DFT results

RbK₂Cu₂F₇ (space group #139)
functional: r²SCAN+U
volume per atom: 14.7 A^3/atom

Ac₂Ni₂In (space group #65)
functional: DFT-r2SCAN
volume per atom: 25.6 A^3/atom

ZrAs2Te (space group Pm)
functional: r²SCAN+rVV10
volume per atom: 25.3 A^3/atom

La₂Pd₄AlSi₃ (space group #115)
functional: DFT-r2SCAN
volume per atom: 18.6 A^3/atom

Ru₃CuGa₄ (space group #47)
functional: DFT-r2SCAN
volume per atom: 13.5 A^3/atom

Y₂In₃SnTe₆ (space group #12)
functional: r²SCAN+rVV10
volume per atom: 32.2 A^3/atom

Pb₈Fe₃F₂₄ (space group #2)
functional: r²SCAN+U
volume per atom: 14.6 A^3/atom
measured: volume 14.64 Å³/atom (diffraction)

La₂Pd₄AuSb₃ (space group #115)
functional: DFT-r2SCAN
volume per atom: 22.4 A^3/atom

Cs₆K₇ (space group #194)
functional: DFT-r2SCAN
volume per atom: 97.7 A^3/atom

YCuS2 (space group P2/m)
functional: DFT-r2SCAN
volume per atom: 20.4 A^3/atom
measured: YCuS2 (Pnma): volume 21.06 Å³/atom (diffraction)

SrPtGeSi₂ (space group #107)
functional: DFT-r2SCAN
volume per atom: 19.2 A^3/atom

YbPt(CO₃)₂ (space group #2)
functional: DFT-r2SCAN
volume per atom: 12.4 A^3/atom

RaSrHfZrO6 (space group P21/m)
functional: DFT-r2SCAN
volume per atom: 14.6 A^3/atom

LiSrMoF₆ (space group #149)
functional: r²SCAN+U
volume per atom: 14.4 A^3/atom

Ca₄SnBiH (space group #63)
functional: r²SCAN+rVV10
volume per atom: 27.2 A^3/atom

Na₂CuP₂O₇ (space group #14)
functional: DFT-r2SCAN
volume per atom: 12.5 A^3/atom
measured: volume 12.65 Å³/atom (diffraction)

RbTlWCl₆ (space group #163)
functional: r²SCAN+U+rVV10
volume per atom: 31.0 A^3/atom

LiBaInBr₄ (space group #11)
functional: r²SCAN+rVV10
volume per atom: 31.1 A^3/atom

TlBr₂Cl (space group #52)
functional: r²SCAN+rVV10
volume per atom: 29.8 A^3/atom

Sc3Pt5 (space group Cmmm)
functional: DFT-r2SCAN
volume per atom: 16.7 A^3/atom

CoMnO4 (space group C2/c)
functional: r²SCAN+U
volume per atom: 10.6 A^3/atom

HgInZrI₆ (space group #149)
functional: r²SCAN+rVV10
volume per atom: 44.0 A^3/atom

Ba₄Mg₃Au (space group #123)
functional: DFT-r2SCAN
volume per atom: 38.9 A^3/atom

Pd(NH₃)₂(NO₂)₂ (space group #2)
functional: r²SCAN+rVV10
volume per atom: 9.6 A^3/atom

RbAgAl₂Br₈ (space group #147)
functional: r²SCAN+rVV10
volume per atom: 30.9 A^3/atom

LaY₂Ru (space group #62)
functional: DFT-r2SCAN
volume per atom: 28.4 A^3/atom

ordered Zr₀.₂₅Ti₀.₇₅Ru (space group #47)
functional: DFT-r2SCAN
volume per atom: 15.2 A^3/atom

Sr₆MgAg₂ (space group #71)
functional: DFT-r2SCAN
volume per atom: 40.1 A^3/atom

LaPd₂GeSi (space group #107)
functional: DFT-r2SCAN
volume per atom: 18.9 A^3/atom

TiTa₂Se₂S₄ (space group #156)
functional: r²SCAN+rVV10
volume per atom: 21.1 A^3/atom

Ca2HgF6 (space group Immm)
functional: DFT-r2SCAN
volume per atom: 13.7 A^3/atom

RbBaUS₄ (space group #107)
functional: r²SCAN+rVV10
volume per atom: 30.6 A^3/atom